crystal & space group & system & theory & result & lab value \\
\hline
MgPbPt6O8 & Pm-3 & - & LDA & calculated E_gap 0.0 eV & - \\
delta3-MoN & - & biaxially strained by +1% in the (0001) plane, cell otherwise fixed & LDA & calculated E_gap 0.0 eV & unstrained MoN (P63mc): band gap 0 eV (a metal, no gap) \\
MnPdTe2 & P-3m1 & -1.5% uniaxial strain along [0001] & PBEsol & magnetic moment per atom 0.9 μB per atom & - \\
MgSiN2 & P3m1 & +0.5% biaxial strain in the (0001) plane & PBE & strain perpendicular to the (0001) plane -0.206 % & - \\
cubic GeTe & - & - & r2SCAN & Hill-averaged Poisson ratio 0.163; polycrystalline P-wave velocity 4.257 km/s; transverse wave speed cT in a polycrystalline solid 2.702 km/s; Debye temperature from elastic wave velocities 296.0 K & GeTe (R3m): Poisson's ratio 0.27 (resonant ultrasound spectroscopy at room temperature), longitudinal speed of sound 3.3 km/s (polycrystal, resonant ultrasound spectroscopy), transverse speed of sound 1.8 km/s (polycrystal, resonant ultrasound spectroscopy); GeTe (trigonal, distorted NaCl, R3m): Debye temperature 205 K (calorimetric, 3-D Debye fit to heat capacity, 50 K to room temperature) \\
CaTaFe4 & F-43m & - & MACE-MPA-0 (machine-learned potential) & bulk modulus 143 GPa & - \\
fcc Au & - & - & PBE & bulk modulus 139 GPa & bulk modulus 173.2 GPa (298 K, isothermal) \\
ordered Hg0.5Zn0.5S0.75Se0.25 & P3m1 & - & PBEsol & ρ 6.363 g cm⁻³; mean nearest-neighbour distance 2.406 Å; unit-cell edge length a 4.008 Å; average of the 4 shortest interatomic distances from the Hg site 2.535 Å & - \\